Simulation summary

Within BEEF-vdW, Zr₈Mo (I4/mmm) (remark: doubtful: it includes the strain energy of another functional's geometry) is found to have a formation energy of 0.06 eV/atom.
Within LDA, RbZnSeH (R-3m) is found to have a volume of 21.2 Å³/atom.
Within MS2, Hf3S4Te2 (P3m1) is found to have a density of states within about 0.2 eV of the Fermi level of 0.242 states/eV per atom.
Rh₃IrAl₄ (P4/mmm) was studied in AM05, where its volume equals 13.1 Å³/atom.
Within PBEsol, cerium fluorosulfide (P4/nmm) is found to have a lattice constant a of 3.881 Å, a lattice constant c of 6.896 Å, a density of 6.112 g/cm³ and a mean distance to the nearest neighbour of 2.634 Å. Experimentally, it has a = 4 Å (PbFCl type, X-ray powder diffraction) and a density of 5.678 g/cm³ (tetragonal PbFCl type, X-ray density).
Within r²SCAN, Ca₂NiN₂ (I4/mmm) (under +1.2% shear between [001] and [110]) is found to have a magnetic moment of 0.00 μB/atom.
ordered HgGa₀.₅Al₀.₅Cl₂ (Cm) was studied in PBEsol (remark: without LO-TO splitting), where its highest zone-center phonon equals 488 cm-1.
Within LDA, VCo₅Al₂ (R3̄m) (remark: doubtful: the run may have ended in a false, metastable or unconverged electronic or spin state) is found to have a magnetic moment of 0.00 μB/atom.
Ta₂Mn₃Al (Cmmm) ((001)-plane biaxial strain: +1.2%) was studied in MACE-MPA-0 (machine-learned potential), where its energy relative to the unstrained cell equals 4.528 meV/atom and its mean in-plane stress, positive in tension equals 4.301 GPa.
Within TM, hcp Fe (P63/mmc) (+1% uniaxial strain along [1-100]) is found to have a volume of 9.9 Å³/atom. Measurements on unstrained Fe (Im-3m) find a volume of 11.73 Å³/atom (diffraction).
Hf₄MoN₃ (P6₃/mmc) was studied in LAK, where its density of states within about 0.4 eV of the Fermi level equals 0.496 states/eV per atom.
Within r²SCAN, PbZnS₂ (P3m1) is found to have a volume of 26.2 Å³/atom.
2H-niobium disulphide ((0001)-plane biaxial strain: +2.25%, cell clamped out of plane) was studied in r2SCAN+D3(BJ), where its mean distance to the nearest neighbour equals 2.490 Å, its shortest distance from S to its first shell of neighbours equals 2.490 Å and its longest distance from S to its first shell of neighbours equals 2.490 Å.
TiNbN2 (P4/mmm) (+1.6% biaxial strain in the (001) plane, other dimensions held) was studied in vdW-DF-cx (remark: doubtful), where its energy relative to the unstrained cell equals 11.66 meV/atom.
Within PBEsol, Sr2LuInTe4 (P2/m) is found to have a volume of 33.3 Å³/atom.
Cu₂WSe₅ (C2/m) was studied in r²SCAN, where its density of states within about 0.4 eV of the Fermi level equals 0.446 states/eV per atom.
COS (R3m) (at 3 GPa) was studied in HSE06+D3, where its computed smallest direct gap equals 5.856 eV.
Within PET-OMat-S (machine-learned potential), BaGdS2 (R-3m) (-2.4% biaxial strain in the (0001) plane) is found to have an energy relative to the unstrained cell of 8.477 meV/atom and a mean in-plane stress, positive in tension of -2.116 GPa.
Within PBEsol+DMFT, Fe₅Ga₄Si (P4/mmm) (cell parameters taken from Fe₅Al₄Si) is found to have a computed band gap of 0.00 eV.
C₆H₇NTe₃ (P2₁/m) was studied in r2SCAN+D3(BJ) (remark: doubtful: the gap is so narrow that the bands may be inverted), where its hole mass (harmonic mean over directions) equals 0.553 m_e.
AgGaSe₂O₈ (C2/m) was studied in LDA (remark: doubtful: it includes the strain energy of another functional's geometry), where its formation energy equals -0.67 eV/atom.
ordered Cs₀.₅K₀.₅TiO₆I (C2) was studied in HSE06, where its lattice constant a equals 13.89 Å, its lattice constant b equals 8.948 Å, its lattice constant c equals 5.163 Å, its density equals 3.969 g/cm³, its mean distance to the nearest neighbour equals 1.996 Å and its β of the conventional cell equals 111.5 °.
Within vdW-DF-cx, RbLiTeBr4Cl2 (C2) (remark: doubtful) is found to have a hole mass (harmonic mean over directions) of 4.973 m_e.
Within PET-MAD-S 1.6 (machine-learned potential), Na2ScPSe2S2 (P2/m) is found to have a volume of 21.1 Å³/atom.
ordered Cs₁.₅Rb₀.₅IrClBr₅ (Pmm2) (at p = 8 GPa) was studied in LDA (remark: doubtful: the smearing may have much effect on the result), where its magnetic moment equals 0.00 μB/atom.
Ni6IrCo (P4/mmm) was studied in MACE-MPA-0 (machine-learned potential), where its volume equals 11.5 Å³/atom.
Within rev-vdW-DF2, SnGeTe₃ (P3̄1m) ((0001)-plane biaxial strain: -1%) is found to have a volume of 31.3 Å³/atom.
NiPtSn₈ (C222) was studied in SevenNet-0 (machine-learned potential), where its volume equals 24.0 Å³/atom.
Within HSE06, Sb₂AgTe₄ (P3m1) (remark: doubtful: it includes the strain energy of another functional's geometry) is found to have a formation energy of 0.06 eV/atom.
ordered Ba₀.₅Ca₀.₅Mn₂Sb₂ (Pm) was studied in PBEsol, where its computed band gap equals 0.00 eV.
Ba₂Cu₂BiSbF₂ (P4mm) was studied in r²SCAN, where its density equals 6.868 g/cm³, its mean distance to the nearest neighbour equals 2.640 Å, its lattice constant a equals 4.509 Å and its mean distance from the Bi site to its 4 nearest neighbours equals 2.687 Å.
Within r²SCAN, MgIn₂SiO₆ (R3̄) is found to have a hole mass (harmonic mean over directions) of 2.091 m_e, a shear modulus (Hill average) of 99.36 GPa, a Young's modulus (Hill average) of 247.7 GPa, an elastic constant C11 of 345.7 GPa and an elastic constant C12 of 129.3 GPa.